[PBE+U] monoclinic CaVSnO₅ in C2/c, #15: atomic volume = 13.8 Å3/atom
[PET-MAD-S 1.6 (machine-learned potential)] ZrSiC2 in P63mc: atomic volume = 13.5 Å3/atom
[MACE-MPA-0 (machine-learned potential)] cubic Ba₂ZrOsO₆ in Fm-3m, #225, at 1.5 GPa: atomic volume = 14.2 Å3/atom
[r²SCAN] B2 NbRu in Pm-3m, #221: atomic volume = 15.8 Å3/atom; vs expt.: volume = 16.14 Å³/atom (diffraction)
[SevenNet-0 (machine-learned potential)] rhombohedral Li₂HfWO₆ in R3, #146, uniaxial strain ∥ [0001]: +3.6%: atomic volume = 11.2 Å3/atom
[GFN1-xTB (tight binding)] rhombohedral ordered Ge₀.₆Si₀.₄ in R-3m, #166, ε_biax = +1.2% in the (0001) plane: atomic volume = 23.7 Å3/atom
[EAM (force field)] cubic NiW₂ in Fm-3m, #225: atomic volume = 16.9 Å3/atom
[r2SCAN+D3(BJ)] cubic ordered AlSb₀.₇₅P₀.₂₅ in P-43m, #215: atomic volume = 26.6 Å3/atom
[PBE+D3(BJ)] VSe2 in R-3m: atomic volume = 19.2 Å3/atom
[PBE] rhombohedral ordered Sc₀.₅In₀.₅N in R-3m, #166, ε_biax = -1% in the (0001) plane: atomic volume = 12.1 Å3/atom
[rev-vdW-DF2] cubic GeS in F-43m, #216: atomic volume = 27.8 Å3/atom; vs expt.: GeS (Pnma): volume = 20.54 Å³/atom (diffraction)
[PET-OMAD-S (machine-learned potential)] trigonal W₂MoO₉ in P-3m1, #164: atomic volume = 13.7 Å3/atom
[LDA] 4H-SiC in P63mc, +1% biaxial strain in the (0001) plane: atomic volume = 10.3 Å3/atom; vs expt.: unstrained SiC (R3m): volume = 10.35 Å³/atom (diffraction)
[LDA] trigonal MgCd₂S₂Se in P3m1, #156, ε_biax = -2.4% in the (11-20) plane: atomic volume = 24.2 Å3/atom
[vdW-DF-C09] hcp Cd: atomic volume = 20.0 Å3/atom; vs expt.: volume = 21.59 Å³/atom (diffraction)
[PBEsol] CuAl4 in Ccce: atomic volume = 16.5 Å3/atom
[PBE] orthorhombic ordered Ba₀.₅Sr₀.₅CuO₂ in Amm2, #38, uniaxial strain ∥ [100]: +1.6%: atomic volume = 16.2 Å3/atom
[LDA] SnTe in P63/mmc, started as NiAs type: atomic volume = 30.4 Å3/atom; vs expt.: SnTe (Fm-3m): volume = 31.11 Å³/atom (diffraction)
[MACE-MPA-0 (machine-learned potential)] D022 NbAl₃, ε_biax = +0.75% in the (001) plane: atomic volume = 15.7 Å3/atom
[SevenNet-0 (machine-learned potential)] rock-salt CsF in Fm-3m, #225: atomic volume = 28.7 Å3/atom; vs expt.: volume = 27.11 Å³/atom (diffraction)
[MACE-MPA-0 (machine-learned potential)] BaHfS3 in P4mm: atomic volume = 24.9 Å3/atom
[PBE+U] monoclinic Ba₃CoIrO₆ in C2/c, #15: atomic volume = 15.7 Å3/atom
[PET-OMat-S (machine-learned potential)] cubic perovskite BaRuO3 in Pm-3m, at 4 GPa: atomic volume = 13.0 Å3/atom; vs expt.: BaRuO3 (R-3m) at ambient pressure: volume = 13.78 Å³/atom (diffraction)
[PBE] Tb2Fe15Ga2C3 in R-3m: atomic volume = 12.4 Å3/atom